When MnNaF5 (No. 71) is calculated with r2SCAN+U, the volume is 13.7 Å³ per atom.

When U2Si (No. 12) is calculated with r2SCAN, the volume is 19.5 Å³ per atom.

When SrSiF6 (No. 132) is calculated with r2SCAN, the volume is 12.5 Å³ per atom.

When Zn4Pd5Li (No. 123) is calculated with r2SCAN, the volume is 13.7 Å³ per atom.

When Th3Li2Sb2O4 (No. 166) is calculated with r2SCAN, the volume is 19.4 Å³ per atom.

When Cd2Ir2O7 (Fd-3m) is calculated with r2SCAN, the volume is 11.8 Å³ per atom.

We ran PBE0 on HfCsF5 (No. 35) and found that its volume is 17.5 Å³ per atom.

We ran PBE on Nd3Cu3Bi4 (I-43d) and found that its volume is 25.0 Å³ per atom.

When NiO2H2 (No. 164) is calculated with r2SCAN, the volume is 7.7 Å³ per atom. In the lab, it shows a volume of 7.80 Å³/atom (293 K, diffraction).

When Li2GaGe (P63/mmc) is calculated with r2SCAN, the volume is 17.3 Å³ per atom.

We ran r2SCAN on Pt4Ba2Si (No. 119) and found that its volume is 24.9 Å³ per atom.

We ran r2SCAN+U+rVV10 on Mn7S2Cl10 (No. 10) and found that its volume is 21.8 Å³ per atom.

When RbCs3O2 (No. 166) is calculated with r2SCAN, the volume is 33.7 Å³ per atom.

When Bi2PbBa (No. 123) is calculated with r2SCAN+rVV10, the volume is 33.3 Å³ per atom.

When RhMn (No. 57) is calculated with PBE, the volume is 13.7 Å³ per atom. As measured, RhMn (Pm-3m) has a volume of 14.20 Å³/atom (diffraction).

When MnHAsO3 (No. 2) is calculated with r2SCAN+U, the volume is 14.9 Å³ per atom.

We ran PBE on ZrSc (No. 187) and found that its volume is 23.8 Å³ per atom.

We ran r2SCAN on Zr3YSi4 (No. 51) and found that its volume is 18.6 Å³ per atom.

When KSnP (P-3m1) is calculated with r2SCAN+rVV10, the volume is 29.1 Å³ per atom.

We ran r2SCAN+rVV10 on TiRb2Br4F2 (No. 139) and found that its volume is 28.2 Å³ per atom.

We ran r2SCAN on TaMn3Al2 (I4/mmm) and found that its volume is 14.5 Å³ per atom.

When ReVMnO7 (No. 146) is calculated with r2SCAN+U, the volume is 18.9 Å³ per atom.

We ran r2SCAN on Fe3Mn3Ge2P (No. 189) and found that its volume is 12.4 Å³ per atom.

When YOF (No. 166) (treated as non-magnetic) is calculated with HSE06+D3, the volume is 13.1 Å³ per atom.

When TaBe3N3 (No. 187) is calculated with PBE, the volume is 8.0 Å³ per atom.

When CuCo2Sc3C3 (No. 66) is calculated with r2SCAN, the volume is 13.2 Å³ per atom.

We ran PBE on GeTe2O6 (No. 4) and found that its volume is 15.1 Å³ per atom. Measurements on GeTe2O6 (P21/c) find a volume of 14.81 Å³/atom (293 K, diffraction).

We ran PBE on VMnNaF6 (No. 163) and found that its volume is 12.9 Å³ per atom.

When Sc3RbO5 (No. 187) is calculated with HSE06, the volume is 13.4 Å³ per atom.

We ran r2SCAN+rVV10 on Mn3NiN (P4/nmm) and found that its volume is 11.3 Å³ per atom. Measurements on Mn3NiN (Pm-3m) find a volume of 11.74 Å³/atom (diffraction).

When TiCoAuZn (P4/nmm) is calculated with r2SCAN, the volume is 14.3 Å³ per atom.

When 2H-WSeS (No. 186) is calculated with r2SCAN+rVV10, the volume is 19.6 Å³ per atom.